HSE run on BaAuSi2Ge [#107] finished: average volume per atom = 21 A^3/atom
LDA run on L12 CrPd3 finished: average volume per atom = 14 A^3/atom
AM05 run on CsNO2 (caesium nitrite) [#44] finished: average volume per atom = 24 A^3/atom
PET-OMAD-S+D3(BJ) (machine-learned potential) run on CuAuC8N6 [#8] (remark: doubtful: it relaxed to a cell whose proportions differ from the given one's by over 8%) finished: average volume per atom = 14 A^3/atom
r²SCAN run on Zr3N2 [R-3m], at 1.5 GPa finished: average volume per atom = 14 A^3/atom
SevenNet-l3i5 (machine-learned potential) run on ε-Cu3Sn [#59], biaxial ε∥ = +1.6%, (001) plane finished: average volume per atom = 15 A^3/atom [measured: unstrained Cu3Sn (Pmmn): volume 14.05 Å³/atom (diffraction)]
GGA-PBEsol run on BaIr [#166] finished: average volume per atom = 35 A^3/atom
GGA-PBEsol run on CaO2 (calcium dioxide) [#71] finished: average volume per atom = 12 A^3/atom
LDA run on VAgGa [#129] finished: average volume per atom = 14 A^3/atom
GGA-PBEsol run on ordered GaP0.8As0.2 [#44] finished: average volume per atom = 21 A^3/atom
rSCAN run on Mg2In [#139] finished: average volume per atom = 23 A^3/atom
HSE run on TiCuAl4 [#65] finished: average volume per atom = 18 A^3/atom
HISS run on ZrNiCuAl [#187] finished: average volume per atom = 15 A^3/atom
r2SCAN+SOC run on AuIn2Ga [#160] finished: average volume per atom = 23 A^3/atom
HISS+SOC run on Cu2CdSnSTe3 [#8] finished: average volume per atom = 28 A^3/atom
GFN1-xTB (tight binding) run on AlB4N5 [#82], P = 4 GPa finished: average volume per atom = 7 A^3/atom
r2SCAN+D4 run on Ba2Lu2O5 [P4/mmm], +3% biaxial strain in the (001) plane finished: average volume per atom = 18 A^3/atom
r²SCAN run on BaScLiSSe2 [#63], biaxial ε∥ = +2%, (100) plane finished: average volume per atom = 24 A^3/atom
r²SCAN run on YVSe4 [#88] finished: average volume per atom = 25 A^3/atom
r²SCAN run on Hf2Ti2O [P4/mmm], -1% uniaxial strain along [110] finished: average volume per atom = 16 A^3/atom
PET-MAD-S 1.6 (machine-learned potential) run on AcKSe2 [R-3m], -2% biaxial strain in the (0001) plane finished: average volume per atom = 33 A^3/atom
GGA-PBEsol run on LiZrRhSn [F-43m] finished: average volume per atom = 16 A^3/atom
GGA-PBEsol run on CaBiBO4 [#12] finished: average volume per atom = 13 A^3/atom
r²SCAN run on Cd2GeSe4 [#121] finished: average volume per atom = 29 A^3/atom